Calculated properties

1. Mg4PbSi (P4/mmm): PET-OMAD-S (machine-learned potential) aggregate shear-wave velocity VS 2.804 km/s, Debye temperature from elastic constants 321.9 K
2. SnPbTe2 (P4/mmm): PET-OMAD-S (machine-learned potential) aggregate shear-wave velocity VS 1.679 km/s, Debye temperature from elastic constants 175.1 K; vs experiment: Pb0.50Sn0.50Te (alloy, NaCl type, Fm-3m): Debye temperature = 181.7 K (6.8e+19 carriers per cm³, from elastic constants)
3. lithium iodide (P6_3mc): LDA aggregate shear-wave velocity VS 1.151 km/s, Debye temperature from elastic constants 124.6 K; vs experiment: LiI (Fm-3m): Debye temperature = 200.5 K (calorimetric, low-temperature heat capacity); LiI (NaCl structure, Fm-3m): transverse speed of sound = 1.609 km/s (polycrystal, derived from elastic constants and density, VRH average)
4. Cu3ScGa2O6 (C2/m): PET-OMAD-S (machine-learned potential) aggregate shear-wave velocity VS 3.078 km/s, Debye temperature from elastic constants 456.6 K
5. CsRb2Cl3 (P-3m1): PET-OMAD-S (machine-learned potential) aggregate shear-wave velocity VS 1.680 km/s, Debye temperature from elastic constants 177.4 K
6. ordered Sr0.5Ca0.5 (P4/mmm): PET-OMAD-S (machine-learned potential) aggregate shear-wave velocity VS 1.803 km/s, Debye temperature from elastic constants 167.0 K
7. ordered KI0.25Cl0.75 (Pm-3m): r2SCAN+D4 aggregate shear-wave velocity VS 1.981 km/s, Debye temperature from elastic constants 201.2 K
8. In2PN (P-4m2): PBEsol aggregate shear-wave velocity VS 2.487 km/s, Debye temperature from elastic constants 305.8 K